First-principles data

CuPt-ordered In2AsP (R3m) / HSE06 / calculated minimum direct band gap: 0.83 eV
Bi(IO3)(SO4) (P21/c) / r²SCAN+rVV10 / cell volume per atom: 13.3 A^3/atom
HfTi2TaN4 (P-3m1) / anisotropic Eliashberg theory in r²SCAN / anisotropic Eliashberg Tc (r2SCAN): 3.9 K
Pd4Au6Po4Te7 (C2/m) / r²SCAN+rVV10 / E_form: -0.10 eV/atom
ordered TaW0.5Mo1.5 (Amm2) / the Boltzmann equation for a metal (r²SCAN, scaled by Ziman's formula, with PBEsol's spin-orbit correction) / r2SCAN Ziman electron-phonon resistivity at 77 K, SOC-corrected where applicable: 0.58 μΩ·cm
CdIn (I41md) / r²SCAN, from the Fermi surface / mean plasma frequency: 7.40 eV
beryllium sulphide (BeS) (P42/mnm) / r²SCAN+rVV10 / cell volume per atom: 15.0 A^3/atom
La2NiGe6 (Cmce) / r2SCAN / root-mean-square band velocity at EF: 3.70 10⁵ m/s / ωp,mid/ωp,min: 1.5
MgMoOs2 (Fm-3m) / r²SCAN+rVV10 / magnetic moment: 0.00 μ_B/atom
SiBCP (P3m1) / HSE06 / calculated minimum direct band gap: 3.44 eV / D_calc: 3.05 g cm⁻³ / decomposition energy (negative if stable): 132 meV atom⁻¹
Be3CrN4 (P-43m) / r2SCAN / E_form: -0.84 eV/atom
scandium nickel borocarbide (ScNi2B2C) (P4/mmm) / r2SCAN / shear modulus μ: 104 GPa / Young's modulus: 269 GPa
gadolinium orthoborate (GdBO3) (R-3c) / r2SCAN / maximum local magnetic moment: 6.87 μ_B / saturation magnetization: 0.00 T / lowest energy among non-FM spin configurations, referenced to FM: -1 meV per magnetic atom [experimental value: GdBO3 (C2/c): saturation moment per atom 1.32 μB (powder, 2 K, magnetisation saturated in 9 T)]
Ca3Mg2O2N2 (R-3m) / first-order quasi-harmonic phonons in HSE06 (with r²SCAN's k-mesh correction) / HSE06 volume at 300 K including vibrational effects: 13.62 A^3/atom / proportion of the positive thermal expansion contribution cancelled by negative-Grüneisen phonons at 300 K in HSE06: 0.00 % / αa(300 K) from HSE06: 9.4 ppm/K / HSE06 linear thermal expansivity parallel to b at T = 300 K: 9.4 ppm/K / axial TEC (1/c)(dc/dT) at 300 K from HSE06: 17.6 ppm/K / HSE06 minimum directional coefficient of thermal expansion α_min at 300 K: 9.4 ppm/K
TlErSe2 (R-3m) / PBEsol, with HSE06's band energies / acoustic phonon contribution to electron resistivity (to the nearest 5%): 10 % / electron transport relaxation time τe: 9 fs / electron mobility along the highest-mobility axis (full matrix elements): 22 cm²/Vs / magnitude of the thermoelectric power α for electron doping of 10¹⁸ cm⁻³ within that model: 580 μV/K / n-type density-of-states effective mass from HSE06 bands: 2.57 m₀ / μe ⊥ c (tetragonal, trigonal or hexagonal): 18 cm²/Vs
GeAsH (P3m1) / HSE06 / calculated E_gap: 2.23 eV